Formula  Space group  System  Functional  Remark  Result  experimental value
Sn$_{2}$InAu$_{8}$  C2/m, No. 12  -  DFT-HSE06  -  computed band gap 0.00 eV  -
NbTi$_{4}$CN$_{4}$  R3m, No. 160  -  DFT-r2SCAN  -  DOS near E$_{F}$ (about ±0.2 eV) 0.390 states/eV per atom  -
Al$_{2}$Cu$_{3}$Cr  Cmmm, No. 65  -  DFT-PBEsol  -  density 6.383 g/cm^3; mean NN distance 2.571 Å; cell parameter a 3.862 Å; b lattice parameter 11.65 Å; c 3.429 Å; mean first-shell distance at the Cu site 2.713 Å  -
SnO (stannous oxide)  I4/m, No. 87  -  r2SCAN+rVV10  -  computed band gap 1.19 eV  SnO (P4/nmm): band gap 0.7 eV
Al2TaNbO8  Cm  -3% biaxial strain in the (100) plane, other dimensions held  DFT-r2SCAN  -  computed minimum direct band gap 4.444 eV  -
Ru3Ag2Co7  P3m1  -  SCAN+rVV10  -  DOS near E$_{F}$ (about ±0.4 eV) 0.842 states/eV per atom; electron spin polarization in an energy window around E$_{F}$ -34.30 %; max. atomic spin moment m$_{s}$ 1.933 μB  -
CdZn2Se2Te  P3m1  -  TASK  -  directional harmonic mean hole mass ⟨1/m$_{h}$*⟩⁻¹ 0.400 m_e  -
chalcopyrite cadmium silicon diarsenide  I$\bar{4}$2d, No. 122  -0.75% (100) biaxial strain  DFT-HSE06  -  atomic volume 23.7 Å3/atom  -
ZnCdCs$_{2}$F$_{6}$  I4/mmm, No. 139  -  MVS  -  computed band gap 4.83 eV  -
InGeTe$_{4}$  Cmc2$_{1}$, No. 36  at 1.5 gigapascals  r2SCAN+rVV10  -  DOS near E$_{F}$ (about ±0.4 eV) 0.465 states/eV per atom  -
SnMg$_{2}$Rb$_{4}$Si  Amm2, No. 38  -  PET-OMat-S (machine-learned potential)  -  formation energy from the elements -0.04 eV per atom  -
ZrAl$_{2}$CaO$_{6}$  R32, No. 155  -  r2SCAN+rVV10  -  CBM effective mass 1.40 m_e  -
TaRhCoCd  I-4m2  -  SevenNet-0 (machine-learned potential)  doubtful: it relaxed to a cell whose proportions differ from the given one's by over 8%  incompressibility 183 GPa  -
SnTa$_{4}$C$_{2}$Se  P$\bar{6}$m2, No. 187  -  DFT-PBEsol  -  formation energy from the elements -0.53 eV per atom  -
Sn$_{2}$Mg$_{2}$STe$_{3}$  P4mm, No. 99  -  v2-sregTM  -  computed minimum direct band gap 0.274 eV  -
Co$_{3}$FeSc$_{2}$  R$\bar{3}$m, No. 166  +0.8% (0001) biaxial strain  DFT-r2SCAN  doubtful  atomic volume 14.0 Å3/atom  -
Ag  Fm-3m  -  GFN1-xTB (tight binding)  -  atomic volume 18.9 Å3/atom  volume 17.06 Å³/atom (diffraction)
TiMg$_{2}$SiN$_{4}$  Pmn2$_{1}$, No. 31  +0.5% (001) biaxial strain  PET-MAD-S 1.6 (machine-learned potential)  -  strain energy E$_{s}$ 0.484 meV atom⁻¹; average in-plane stress (σ$_{xx}$ + σ$_{yy}$)/2 (tensile > 0) 1.342 GPa  -
NiAs-type magnesium telluride  P6$_{3}$/mmc, No. 194  +1.5% (0001) biaxial strain  DFT (LDA)  -  directional harmonic mean hole mass ⟨1/m$_{h}$*⟩⁻¹ 0.257 m_e; strain energy E$_{s}$ 3.783 meV atom⁻¹; average in-plane stress (σ$_{xx}$ + σ$_{yy}$)/2 (tensile > 0) 1.548 GPa  -
Cu$_{2}$AgSc$_{2}$  I4/mmm, No. 139  -  PET-MAD-S 1.6 (machine-learned potential)  -  atomic volume 16.9 Å3/atom  -
CuLiRbP  P2$_{1}$/m, No. 11  -  DFT-HSE06  -  mean bond length between the Li site and its 7 nearest neighbours 2.736 Å  -
Mn3Pt4Ni  Cmmm  +3.6% uniaxial strain along [100]  DFT-PBEsol  -  computed band gap 0.00 eV  -
zircon (ZrSiO$_{4}$)  -  -  HSE06+BSE  -  E$_{B}$ of the lowest-lying direct exciton 0.915 eV; energy of the first bright exciton 5.873 eV; n at 589 nm including e–h interaction 2.034  refractive index 1.923 (zircon, at 589.3 nm, 293 K)
NbMoPtNi  Pmmm  -  MACE-MPA-0 (machine-learned potential)  -  incompressibility 247 GPa  -